We ran B1WC on ordered Cd0.25Hg0.5Zn0.25Te (P-4m2) (biaxially strained by -2% in the (110) plane) and found that its calculated band gap is 0.66 eV.
When Hf2SiGe (Pmn21) is calculated with AM05, the formation energy is -0.82 eV per atom.
We ran TM on CaAg2Ge2 (I4/mmm) and found that its volume is 19.8 Å³ per atom. As measured, CaAg2Ge2 (I4/mmm) has a volume of 20.49 Å³/atom (diffraction).
We ran PBEsol+U on Zn6SnO8 (Fm-3m) (remark: without LO-TO splitting) and found that its highest zone-center phonon is 582 cm⁻¹.
We ran PET-OMat-S (machine-learned potential) on RhPtGe (F-43m) and found that its volume is 16.3 Å³ per atom.
When Ti3Mg2 (R-3m) (-2.4% (0001) biaxial strain, out-of-plane dimension fixed) is calculated with LDA+SOC, the density of states within about 0.2 eV of the Fermi level is 1.524 states/eV per atom, the largest spin moment on one atom is 0.586 μB and the largest orbital moment on one atom, in size is 0.012 μB.
We ran hybrid DFT (HSE06) on AgYScAl (F-43m) and found that its bulk modulus is 74 GPa.
When SrWO4 (R-3m) is calculated with N12, the volume is 12.0 Å³ per atom.
When YZn2AlSi (Imm2) is calculated with r2SCAN+rVV10, the formation energy is -0.45 eV per atom.
We ran DFT (r2SCAN) on Ba2MgSe2Cl2 (I4/mmm) and found that its mean electronic relative permittivity is 3.920, its long-wavelength refractive index (mean over directions) is 1.980 and its birefringence (extraordinary less ordinary index) is -0.108.
We ran SCAN on SnGe (P63mc) (-1% uniaxial strain along [0001]) and found that its density of states within about 0.2 eV of the Fermi level is 0.031 states/eV per atom, its energy relative to the unstrained cell is 1.088 meV/atom and its uniaxial stress, positive in tension is -1.171 GPa.
When BaAuAgSnGe (C2) is calculated with hybrid DFT (HSE06), the formation energy is -0.46 eV per atom.